DFT results

formula	symmetry	system	experiment	theory	remark	result
ordered Sc0.5In0.5N	P3m1, No. 156	-	-	optB88-vdW	-	arithmetic mean of the Voigt and Reuss shear moduli 46.58 GPa; VRH Young's modulus 125.0 GPa; elastic stiffness c11 211.7 GPa; elastic stiffness c12 114.1 GPa; elastic stiffness c13 96.12 GPa
SnO2	C2/c, No. 15	-	SnO2 (P42/mnm): electron mass = 0.3 m_e (density-of-states)	r2SCAN meta-GGA	-	conduction-band effective mass 0.30 m0
ordered ZrSi0.5Ge0.5	C2/m, No. 12	-	-	r2SCAN meta-GGA	-	density of states within about 0.2 eV of the Fermi energy 0.382 states/eV per atom; Fermi-surface average of v_F 4.118 10⁵ m/s
AlN	Fm-3m	-3% biaxial strain in the (110) plane	unstrained AlN (P63mc): band gap = 6.02 eV (298 K, direct)	r2SCAN meta-GGA	-	computed band gap E_g 4.81 eV
YScInN3	C2/m, No. 12	C2/m configuration, 57% heteroatomic pairs	-	r2SCAN meta-GGA	-	relative energy vs. the C2/m ordering with 71% heteroatomic pairs -13.71 meV/atom
HfB2	P6/mmm, No. 191	constrained to the TaB2 lattice	-	MACE-MPA-0 (machine-learned potential)	without LO-TO splitting	maximum zone-center phonon frequency (no LO-TO splitting) 799 cm⁻¹
ordered Cs0.5Li0.5TaO3	Fm-3m, No. 225	-	-	MACE-MPA-0 (machine-learned potential)	-	incompressibility 178 GPa
W3MoCrN5	P3m1, No. 156	-0.5% uniaxial deformation along [0001]	-	DFT (PBEsol)	-	average transverse strain 0.147 %
Ti3Ga	P6_3/mmc, No. 194	constrained to the Ti3Sn lattice	-	DFT-LDA	doubtful	density of states within about 0.2 eV of the Fermi energy 0.832 states/eV per atom
Sn2PtS4Se2	-	2D sheet	-	HSE06@PBE	-	ionization potential (IP) 6.78 eV
6H-SiC	P6_3mc, No. 186	-	band gap = 3.03 eV (6H, 0 K, indirect)	HSE06@PBE	-	computed band gap E_g 2.97 eV
LiC	Immm, No. 71	+4.5% (001) biaxial strain	-	PBE+D3	-	wavenumber of the lowest-lying optical phonon at the Brillouin zone centre (negative if imaginary) 263.2 cm⁻¹
SrCaNi5Zn5	Cmm2, No. 35	-	-	MACE-MPA-0 (machine-learned potential)	-	arithmetic mean of the Voigt and Reuss shear moduli 40.29 GPa; VRH Young's modulus 103.5 GPa; Poisson's ratio ν_H in the Hill approximation 0.285; isotropic aggregate V_P 4.549 km/s; isotropic aggregate V_S 2.495 km/s; Debye temperature derived from elastic moduli 328.7 K
B3 AlSb	-	-	smallest direct gap = 2.22 eV (300 K)	PBE0	-	computed E_g^dir 2.971 eV
3R-MoS2	-	-	MoS2 (2H, P63/mmc): hole mass = 0.8 m_e (in the basal plane, 20 K, ARPES)	GFN1-xTB (tight binding)	doubtful: it relaxed to a cell whose proportions differ from the given one's by over 8%	m_h* (harmonic average over directions) 0.991 m0
ordered Mg0.1Cd0.1Zn0.8O	P3m1, No. 156	-	-	MS2	-	m_h* (harmonic average over directions) 0.754 m0
Ru3Ir5	Amm2, No. 38	-	-	r2SCAN meta-GGA	-	unit-cell edge length a 4.347 Å; b 5.457 Å; unit-cell parameter c 9.460 Å; theoretical density 18.71 g/cm3; mean distance to the closest neighbouring atom 2.682 Å; minimum first-shell distance around Ir 2.682 Å
TaNbC	P3m1, No. 156	-	-	SevenNet-l3i5 (machine-learned potential)	-	ΔE_f -0.58 eV atom⁻¹
Na2Bi2S3Se	Imm2	-	-	HSE06@PBE	-	computed E_g^dir 1.244 eV
monoclinic ZrO2	-	-1.5% (001) biaxial strain	-	DFT-LDA	-	conduction-band effective mass 1.39 m0
Ti2NbGe6	C222	-2% biaxial strain in the (010) plane	-	r2SCAN meta-GGA	-	mean atomic volume 15.4 Å³/atom
KBiTi2O6	Fm-3m	-	-	r2SCAN+SOC	-	mean atomic volume 11.8 Å³/atom
AlInO3	R3c, No. 161	-1.5% uniaxial deformation along [11-20]	-	MACE-MPA-0 (machine-learned potential)	without LO-TO splitting	maximum zone-center phonon frequency (no LO-TO splitting) 658 cm⁻¹
InAlN2	R-3m	-	-	r2SCAN meta-GGA	-	mean atomic volume 10.4 Å³/atom